Calculated properties

r2SCAN meta-GGA predicts that B<sub>5</sub>N<sub>2</sub>P<sub>2</sub>As (I-4m2) has an a of 3.008 Å, a lattice constant c of 21.31 Å, a crystal density of 3.772 g cm⁻³, a mean nearest-neighbor separation of 1.804 Å, a smallest first-neighbour distance of boron of 1.726 Å and a longest B bond length in the first coordination shell of 1.910 Å.
DFT (PBEsol) gives AuCu<sub>2</sub>VSe<sub>4</sub> (P-42m) a min. optical phonon freq. at Γ (imag. as negative) of 48.73 cm⁻¹.
DFT (PBEsol) predicts that SrZrF<sub>6</sub> (Fm-3m) has a bulk modulus K of 51 GPa.
HSE03 gives PtPbBiO<sub>6</sub> (P312) an average volume per atom of 13.7 Å3/atom.
r2SCAN meta-GGA gives Al2S2Se (Imm2) an average volume per atom of 22.8 Å3/atom.
HSE06 hybrid DFT predicts that 10H-ZnS (P6<sub>3</sub>mc) (biaxially strained by +1.5% in the (11-20) plane) has a theoretical band gap E<sub>g</sub> of 3.21 eV. Measurements on unstrained ZnS (β (cubic)) find a band gap of 3.6 eV (direct).
HSE06 hybrid DFT predicts that Hf<sub>3</sub>ZrMo<sub>2</sub>N<sub>6</sub> (P-6m2) has a theoretical band gap E<sub>g</sub> of 0.00 eV.
PET-MAD-S 1.6+D3(BJ) (machine-learned potential) gives CdHg3O4 (Pm) (-1% biaxial strain in the (010) plane) an energy relative to the unstrained structure of 1.760 meV per atom and an average in-plane normal stress (+ tensile, − compressive) of -1.834 GPa.
DFT (PBEsol) predicts that Co<sub>2</sub>PtNi<sub>2</sub> (C2/m) has an a of 7.944 Å, a unit cell dimension b of 3.576 Å, a lattice constant c of 5.641 Å, a crystal density of 12.49 g cm⁻³, a mean nearest-neighbor separation of 2.462 Å and an angle β between the conventional lattice vectors a and c of 134.4 degrees.
HSE06 hybrid DFT predicts that ordered PbSe<sub>0.8</sub>Te<sub>0.2</sub> (C2/m) has an a of 14.63 Å, a unit cell dimension b of 4.411 Å, a lattice constant c of 10.82 Å, a crystal density of 8.089 g cm⁻³, a mean nearest-neighbor separation of 3.083 Å and an angle β between the conventional lattice vectors a and c of 119.5 degrees.
DFT (PBEsol) gives Cd<sub>2</sub>GeSiBi<sub>4</sub> (I-4) (remark: without LO-TO splitting) a top zone-centre optical mode of 285 cm⁻¹.
RS-DDH gives NaAlSe<sub>2</sub> (C2) (uniaxial strain ε = -2.4% along [010]) a theoretical band gap E<sub>g</sub> of 4.95 eV.
HISS gives MgSc<sub>4</sub>Zr (P4/mmm) a D(E) averaged from about 0.4 eV below to about 0.4 eV above E<sub>F</sub> of 0.995 states/eV per atom.
DFT (PBEsol) predicts that SnGeC4 (P3m1) has an average volume per atom of 10.8 Å3/atom.
DFT (PBEsol) predicts that TiNi<sub>4</sub>Cu (F-43m) has a ΔE<sub>f</sub> of -0.27 eV per atom.
PET-OMat-S (machine-learned potential) gives Nb<sub>2</sub>Co<sub>2</sub>GaBi (I-42d) a bulk modulus K of 146 GPa.
DD-RSH-CAM predicts that MnZrO3 (R-3) has a theoretical lowest direct bandgap of 6.101 eV and a largest on-site spin moment of 4.501 μB.
DFT (PBEsol) gives BeZn<sub>4</sub>SeTe<sub>4</sub> (Imm2) an ε(0) of 11.0.
PBEsol+DMFT predicts that Co<sub>2</sub>Ag<sub>3</sub> (R-3m) has a max. long-lived d moment (PM state) of 1.686 μB and a max. d-shell μ<sub>inst</sub> of 1.889 μB.
MACE-MPA-0 (machine-learned potential) predicts that ordered RbSe<sub>0.75</sub>S<sub>0.25</sub> (P3m1) has an average volume per atom of 39.0 Å3/atom.
rVV10 predicts that Hf<sub>2</sub>TaReS<sub>4</sub>Se<sub>4</sub> (C2/m) has an average volume per atom of 22.1 Å3/atom.
TM predicts that HfTaTi<sub>2</sub>N<sub>2</sub> (Pm) has a theoretical band gap E<sub>g</sub> of 0.00 eV.
HSE12s predicts that B20 RuSi (biaxially strained by +2.25% in the (001) plane) has a theoretical band gap E<sub>g</sub> of 0.56 eV. Experimentally, unstrained RuSi (P213) has a band gap of 0.26 eV (electrical transport).
PET-OMat-S (machine-learned potential) gives Si<sub>3</sub>C (Pmn2<sub>1</sub>) an average volume per atom of 14.9 Å3/atom.